Calculated properties

Sr₃LuFeO₆ [R3̄c, No. 167] by PBE+U -> cell length a 9.880 Å, c 11.29 Å
Pb₂ZrTiO₆ [P4mm, No. 99], (110) plane strained biaxially by -2.4% by GGA-PBEsol -> cell volume per atom 13.1 A^3/atom
W₂MoS₃Se₃, free-standing 2D crystal, +2% equibiaxial in-plane strain by Stillinger-Weber (force field) -> E_strain 10.19 meV/atom, mean in-plane stress (σxx + σyy)/2 (negative in compression) 2.624 N/m
Al3PAs2 [P3m1] by GGA-PBEsol -> cell volume per atom 22.1 A^3/atom
Mo₇Ag [C2/m, No. 12], (001) plane strained biaxially by +2% by PET-OMat-S (machine-learned potential) -> cell volume per atom 16.3 A^3/atom
ZrSnSe4 [P2/m] by optB88-vdW -> density of states at the Fermi level 0.293 states/eV per atom, shear modulus (VRH average) 14.51 GPa, Hill Young's modulus EH 37.75 GPa
GeScSbSe₂Te₂ [I4̄m2, No. 119], uniaxial [001] strain of -1.2% by GGA-PBE (remark: doubtful) -> density of states within about 0.2 eV of the Fermi energy 0.147 states/eV per atom
InS [C2/m, No. 12], in the unit cell of InSe by PBE+D3(BJ) -> average distance from each atom to its closest neighbor 2.585 Å, mean S-site bond distance (CN = 3) 2.615 Å
Y₂Pt₂BiSb [R3m, No. 160] by rev-vdW-DF2 -> calculated VBM–CBM gap 0.00 eV
RbPb₂PBr₂ [P6̄m2, No. 187] by PET-MAD-S 1.6 (machine-learned potential) (remark: without LO-TO splitting) -> highest-frequency Γ mode without LO–TO splitting 224 1/cm
ZrGeO₄ [Cmmm, No. 65], P = 4.5 GPa by GGA-PBEsol (remark: without LO-TO splitting) -> highest-frequency Γ mode without LO–TO splitting 806 1/cm [expt.: ZrGeO4 (I41/a) at ambient pressure: highest zone-centre phonon 802 cm⁻¹ (powder, Raman spectroscopy)]
WGeNi [Amm2, No. 38], in the unit cell of WGeSi by GGA-PBE -> average distance from each atom to its closest neighbor 2.570 Å, mean Ni-site bond distance (CN = 10) 2.679 Å
LuCu2InO4 [P-3m1] by MACE-MPA-0 (machine-learned potential) (remark: without LO-TO splitting) -> highest-frequency Γ mode without LO–TO splitting 672 1/cm
Cd₅S₄Se [R3m, No. 160], P = 6 GPa by mBJ -> CBM effective mass 0.23 mₑ
CuIn₃ [P4/mmm, No. 123] by GGA-PBE -> mean carrier speed at the Fermi energy 9.949 10⁵ m/s, intraband plasma frequency ωp (isotropic average) 8.385 eV, in-plane Drude plasma frequency 8.738 eV, bare c-axis plasma frequency ωp,c 7.631 eV, direction-averaged ρλ 8.838 10⁻¹⁶ Ω m², ρ0λ within the basal plane 8.305 10⁻¹⁶ Ω m²
Li₂MnV₃O₈ [R3̄m, No. 166], P = 2 GPa by AM05 -> magnetic moment per atom 0.49 μ_B/atom